DFT results

LDA run on rock-salt ScN (Fm-3m), -3% biaxial strain in the (001) plane finished: strain-induced change in total energy = 33.94 meV/atom, mean in-plane stress σ_∥ (positive = tensile) = -18.05 GPa
MACE-MPA-0 (machine-learned potential) run on FeCu2PtNi4 (P4mm) finished: lowest optical phonon frequency at Γ (imaginary shown as negative) = 108.3 1/cm
PBEsol run on rhombohedral Cs₂LiScCl₆ (R3̄m), +1.2% biaxial strain in the (10-10) plane finished: lattice strain Δd/d_0 of the (101̄0) planes = -0.747 %
BLYP run on cubic NiSi (F4̄3m) finished: formation energy from the elements = 0.18 eV per atom; vs experiment: NiSi (Pnma): formation enthalpy -20.6 kcal/mol (298 K)
r2SCAN run on tetragonal MnSn (P4/mmm) finished: net magnetization = 1.90 μB per atom
r2SCAN+rVV10 run on orthorhombic InAlO₃ (Imma) finished: V/N = 9.9 Å³/atom
PBE run on orthorhombic Fe₃CoPt₃Ni₅ (Pmm2) finished: net magnetization = 1.29 μB per atom
PBE run on tetragonal Ba₂ZrNbO₆ (P4/mmm) finished: V/N = 14.5 Å³/atom
LAK run on trigonal ZrSn₃S₄Se₄ (P3m1), -1.2% biaxial strain in the (0001) plane finished: electron effective mass = 0.50 m_e
HSE06@PBE run on orthorhombic InAl₂P₂As (Imm2) finished: theoretical direct band gap = 2.233 eV
PBE run on Ga7PAs6 (R3m), -3.6% biaxial strain in the (0001) plane finished: m_h* (harmonic average over directions) = 0.094 m_e, strain-induced change in total energy = 31.33 meV/atom, mean in-plane stress σ_∥ (positive = tensile) = -6.233 GPa
MACE-MPA-0 (machine-learned potential) run on CdO (Fm-3m) finished: G_H = 42.15 GPa, isotropic Young's modulus in the Voigt–Reuss–Hill (VRH) scheme = 113.5 GPa, c11 = 179.1 GPa, c12 = 94.87 GPa, c44 = 42.17 GPa, Poisson's ratio from the Hill-averaged bulk and shear moduli = 0.346
rev-vdW-DF2 run on hexagonal BN, +1% biaxial strain in the (0001) plane finished: cell parameter a = 2.535 Å, lattice constant c = 6.559 Å, density = 2.258 g/cm³, mean NN distance = 1.464 Å, shortest N–neighbor distance in the first coordination shell = 1.464 Å, maximum distance from N to its first-shell neighbors = 1.464 Å; vs experiment: unstrained BN (hexagonal, P63/mmc): density 2.28 g/cm³ (theoretical (X-ray) density); unstrained BN (hexagonal, h-BN, P63/mmc): a = 2.507 Å (297 K)
PBEsol run on orthorhombic tridymite (SiO₂) (C222₁) (remark: doubtful) finished: m_h* (harmonic average over directions) = 2.384 m_e
PBEsol run on CdCO (I212121), +1% biaxial strain in the (001) plane finished: V/N = 17.5 Å³/atom
revTPSS run on tetragonal In₂AuAlSb₄ (P4̄m2), on the lattice of In2GaAlSb4 finished: DOS within ~0.2 eV of E_F = 0.448 states/eV per atom
PBE run on orthorhombic HfNiGe (Pnma) finished: maximum atom-resolved spin moment = 0.000 μ_B
LDA run on monoclinic InAl₃PAs₃ (Pm) finished: electron effective mass = 0.28 m_e
AM05 run on trigonal NaCaLaCl₆ (P312) finished: bulk modulus K = 29 GPa
PBE run on monoclinic Ge₃C₂ (Cm), +0.75% biaxial strain in the (001) plane finished: maximum distance from C to its first-shell neighbors = 2.321 Å, lattice strain Δd/d_0 of the (001) planes = -0.590 %
WC run on MgAlSi (P4/nmm) finished: lowest optical phonon frequency at Γ (imaginary shown as negative) = 135.0 1/cm
PBE run on Hf2CN (Cm) finished: V/N = 12.2 Å³/atom
CHGNet 0.3.0 (machine-learned potential) run on rock salt ZrN finished: V/N = 12.3 Å³/atom; vs experiment: volume 11.99 Å³/atom (diffraction)
r2SCAN run on monoclinic BaPdZnAs₂ (C2/m) finished: DOS within ~0.2 eV of E_F = 0.438 states/eV per atom
bond-order (force field) run on cubic GaAs, +2% biaxial strain in the (001) plane, other dimensions held finished: strain-induced change in total energy = 9.378 meV/atom, mean in-plane stress σ_∥ (positive = tensile) = 3.181 GPa
SevenNet-0 (machine-learned potential) run on rhombohedral In₃Ga₂P₅ (R3m) (remark: without LO-TO splitting) finished: highest Γ-point phonon frequency = 335 1/cm
PBE run on rhombohedral KScSTe (R3m) finished: lowest optical phonon frequency at Γ (imaginary shown as negative) = 93.30 1/cm
PBEsol run on monoclinic YScSi₂O₇ (C2) (remark: doubtful) finished: m_h* (harmonic average over directions) = 2.271 m_e
PBE run on Lu (P63/mmc) finished: V/N = 29.1 Å³/atom; vs experiment: volume 29.50 Å³/atom (diffraction)
PBEsol run on cubic LiCdAuSn (F4̄3m) finished: bulk modulus K = 73 GPa
MACE-MPA-0 (machine-learned potential) run on rhombohedral Ga₃AlO₆ (R3), +1.5% biaxial strain in the (0001) plane finished: V/N = 9.8 Å³/atom
HSE06@PBE run on monoclinic Ge₈Se₃Te₅ (Cm), +3% biaxial strain in the (001) plane finished: theoretical energy band gap = 0.36 eV